Q: What does r2SCAN give for TaCs₂OBr₅ in I4mm, No. 107?
A: The E_form is -1.94 eV per atom.

Task: estimate the WC result for Mg₄CdS₂Te₃ in Cm, No. 8.
Answer: electron effective mass m* 0.18 m₀

Q: What does LDA give for InYLa₂N in P4/mmm, No. 123 (remark: doubtful: the cell and its end members may not have kept one structure)?
A: The ΔE_mix vs. Pm-3m La₃InN and Pm-3m Y₃InN is 36.85 meV atom⁻¹.

Task: estimate the LDA result for Mn₂Mg₂SiGe in Imma, No. 74 (remark: not the ground state; doubtful: it includes the strain energy of another functional's geometry).
Answer: ΔE_mix vs. P4/nmm MgMnSi and P4/nmm MgMnGe 28.73 meV atom⁻¹

Q: What does LDA give for Sr3P2 in P-3m1?
A: The theoretical E_g^dir is 1.154 eV.

Task: estimate the r²SCAN+SOC result for Al₂InW in I4/mmm, No. 139.
Answer: volume per atom 16.6 A^3/atom

Q: What does PET-MAD-S 1.6+D3(BJ) (machine-learned potential) give for beryllium oxide in I4/m, No. 87?
A: The average lattice thermal conductivity at 300 K is 111.2 W/(m K), the phonon thermal conductivity κ_ph in the plane normal to c at 300 K is 90.50 W/(m K), the c-axis lattice thermal conductivity at 300 K is 152.5 W/(m K) and the average lattice thermal conductivity of the isotopically pure crystal at 300 K is 111.6 W/(m K).
Experimentally, BeO (P63mc) has a thermal conductivity of 370 W/(m K) (300 K). Experimentally, BeO (bromellite, P63mc) has a thermal conductivity of 370 W/(m K) (in the basal plane). Experimentally, BeO (wurtzite, P63mc) has a thermal conductivity of 250 W/(m K) (ceramic).

Q: What does r²SCAN+rVV10 give for alpha-tin selenide (+4.5% shear deformation between [010] and [100]) (remark: without LO-TO splitting)?
A: The highest-frequency Γ mode without LO–TO splitting is 194 cm-1.

Task: estimate the HSEsol result for Ni₂Pt₇ in P-31m, No. 162.
Answer: magnetic moment 0.49 μ_B/atom

Q: What does LDA give for Ca₆Se₄S in C2, No. 5 (remark: doubtful: it includes the strain energy of another functional's geometry)?
A: The ΔE_mix vs. C2/m Ca₆S₅ and C2/m Ca₆Se₅ is 4.487 meV atom⁻¹.

Q: What does HSE06 give for ZnHg₂MgTe₂S₂ in Fmm2, No. 42?
A: The mass per unit volume is 5.988 g/cm³, the average nearest-neighbour interatomic distance is 2.529 angstrom, the unit-cell edge length a is 8.600 angstrom, the lattice parameter b is 8.679 angstrom, the c lattice constant is 12.04 angstrom and the avg. distance from S to its 4 NNs is 2.534 angstrom.

Q: What does PBEsol give for Cu3Au-type Ni₃Pt ((110) plane strained biaxially by +1%)?
A: The volume per atom is 11.8 A^3/atom.

Q: What does BEEF-vdW give for Al₂Ga₂SrBa in P4mm, No. 99 (remark: doubtful)?
A: The density of electronic states g(E) within roughly 0.2 eV on either side of the Fermi level is 0.204 states/eV per atom.

Q: What does EAM (force field) give for CuAl4 in R-3m?
A: The softest optical mode frequency at q = 0 (negative if unstable) is 72.30 cm-1.

Q: What does PET-MAD-S 1.6 (machine-learned potential) give for Lu₂Ac₂Te₅S in Cm, No. 8 ((010) plane strained biaxially by -1.6%)?
A: The ΔE vs. the undeformed cell is 5.471 meV atom⁻¹ and the mean in-plane normal stress in the tension-positive convention is -1.688 GPa.

Task: estimate the PET-OMat-S (machine-learned potential) result for Al₃NiTi₂ in P3m1, No. 156.
Answer: E_form -0.20 eV per atom

Task: estimate the PBEsol result for BiLi₂KS₄ in I-42m, No. 121 (remark: doubtful).
Answer: mean high-frequency relative permittivity 6.059 and static refractive index n(0) averaged over directions 2.462

Task: estimate the LDA result for Rh₄VTa₃ in I4/mmm, No. 139.
Answer: volume per atom 14.6 A^3/atom

Task: estimate the r²SCAN-L result for Cu₂Ta₂Si₂AsP in P4mm, No. 99.
Answer: volume per atom 14.7 A^3/atom

Q: What does MACE-MPA-0 (machine-learned potential) give for Ge₆SiO₈ in F-43m, No. 216?
A: The bulk modulus K is 49 GPa.

Q: What does mBEEF give for zinc aluminate spinel in Fd-3m, No. 227 ([110] axis strained uniaxially by -2.25%)?
A: The volume per atom is 9.4 A^3/atom.
Experimentally, unstrained ZnAl2O4 (Fd-3m) has a volume of 9.44 Å³/atom (diffraction).

Task: estimate the SevenNet-l3i5 (machine-learned potential) result for ZrAgRb₂OF₅ in I4mm, No. 107.
Answer: E_form -2.77 eV per atom

Task: estimate the MS2 result for AlRu₂Mn in R-3m, No. 166 (remark: doubtful: it includes the strain energy of another functional's geometry).
Answer: E_form -0.49 eV per atom

Q: What does revTPSS give for LiMgZrAu in F-43m?
A: The E_form is -0.36 eV per atom.

Task: estimate the HSE06 result for Mg₂AuHf in F-43m, No. 216.
Answer: ν_VRH 0.306, isotropic aggregate V_P 3.982 km/s, polycrystalline transverse sound velocity 2.107 km/s and Debye temperature Θ_D from the average sound velocity 261.9 K

Task: estimate the PBEsol result for Al₂InP₂As in Cm, No. 8.
Answer: volume per atom 22.8 A^3/atom

Q: What does PBEsol give for AlAgY in P-62m, No. 189?
A: The bulk modulus K is 87 GPa.

Task: estimate the r2SCAN result for YLaIn₄ in F-43m, No. 216.
Answer: mass per unit volume 7.246 g/cm³, average nearest-neighbour interatomic distance 3.203 angstrom, unit-cell edge length a 8.572 angstrom and average distance from the In site to its 6 nearest neighbors 3.031 angstrom

Task: estimate the vdW-DF-cx result for Cu₂Cd₂SiGe in P-6m2, No. 187.
Answer: softest optical mode frequency at q = 0 (negative if unstable) -66.26 cm-1

Q: What does r²SCAN+rVV10 give for GaSnNaF₆ in P3, No. 143?
A: The electron effective mass m* is 0.72 m₀.

Task: estimate the PET-OMAD-S (machine-learned potential) result for Ga₂SiTe in I-42d, No. 122.
Answer: Hill shear modulus 26.66 GPa, E_Hill 68.21 GPa, elastic tensor component C11 75.48 GPa, elastic tensor component C12 38.99 GPa, elastic tensor component C13 39.37 GPa and elastic tensor component C33 77.14 GPa

Q: What does SevenNet-l3i5 (machine-learned potential) give for ZnAgCd₂Ba in I4mm, No. 107?
A: The elastic tensor component C44 is 14.70 GPa, the ν_VRH is 0.373, the isotropic aggregate V_P is 2.771 km/s, the polycrystalline transverse sound velocity is 1.245 km/s and the Debye temperature Θ_D from the average sound velocity is 140.1 K.